Simulation summary

revPBE+D3 run on 6H-perovskite MgBa3Sb2O9 (remark: of the electrons alone, at long wavelengths) finished: refractive index = 2.00, refractive index anisotropy (Δn) = 0.0356
G₀W₀@HSE06 run on Ba4Ga4SnSe12 in P-421c, on the r2SCAN+rVV10 structure finished: theoretical bandgap = 3.08 eV; vs experiment: band gap = 2.16 eV (tetragonal)
revPBE+D3 run on Ru3Ba4O10 in Cmce, no. 64 finished: bulk modulus B_0 = 101 GPa; vs experiment: bulk modulus = 113.3 GPa (X-ray diffraction to 5.4 GPa)
r2SCAN+rVV10 run on AuIn2 in Fm-3m finished: formation energy = -0.29 eV/atom; vs experiment: formation enthalpy = -18 kcal/mol, or -0.26 eV/atom (298.15 K)
B3LYP run on MnV2O4 in Fd-3m finished: magnetic moment per atom = 0.43 μ_B/atom; vs experiment: saturation moment per atom = 0.3 μB (spinel)
B3LYP run on CrB-type yttrium monosilicide in Cmcm, no. 63 finished: unit cell dimension a = 4.322 Å, unit cell dimension b = 10.631 Å, length of lattice vector c = 3.852 Å; vs experiment: a = 4.26, b = 10.53, c = 3.83 Å (orthorhombic Cmcm, 300 K, powder XRD, on the paper's own axes)
DFT (r2SCAN) run on Sn3Zr5 in P63/mcm, no. 193 finished: unit cell dimension a = 8.521 Å, length of lattice vector c = 5.795 Å; vs experiment: a = 8.46, c = 5.78 Å (D8_8 type, single crystal, X-ray diffraction)
revPBE+D3 run on CaTe2O5 in P21/c, no. 14 finished: optical permittivity ε_opt = 3.95
vdW-DF3-opt2 run on palladium cobalt oxide delafossite finished: elastic tensor component C33 = 549 GPa, elastic tensor component C44 = 58.8 GPa, elastic tensor component C66 = 98.6 GPa
DFT (PBE) run on gold monoselenide in C2/m, no. 12 finished: volume = 28.3 Å3/atom; vs experiment: volume = 23.02 Å³/atom (diffraction)
vdW-DF-cx run on jadarite (LiNaHSiB3O8) finished: polycrystalline shear modulus G = 35.5 GPa, polycrystalline Young's modulus E = 87.4 GPa, ν (polycrystalline) = 0.233, elastic tensor component C11 = 118 GPa, elastic tensor component C12 = 27.6 GPa, elastic tensor component C13 = 11.0 GPa
PET-OMat (a learned potential that was trained on PBE), at its own relaxed structure and not DFT's run on Ni2TaAl in Fm-3m finished: volume = 13.3 Å3/atom
r2SCANh run on TiFe in Pm-3m finished: Ti spin magnetic moment m_s = 1.22 Bohr magnetons, Fe spin magnetic moment m_s = 2.57 Bohr magnetons
G₀W₀@r2SCAN run on zinc-blende boron monophosphide in F-43m, no. 216, on the r2SCAN structure finished: theoretical E_g^dir = 4.54 eV; vs experiment: BP (F-43m): smallest direct gap = 4.25 eV (film, photo- and electroreflectance)
optB86b-vdW run on hexagonal close-packed lutecium finished: bulk modulus B_0 = 50 GPa; vs experiment: bulk modulus = 47.6 GPa (CRC handbook value)
BEEF-vdW run on calcium tantalum oxynitride in Pmc21, no. 26 finished: unit cell dimension a = 7.859 Å, unit cell dimension b = 5.618 Å, length of lattice vector c = 5.738 Å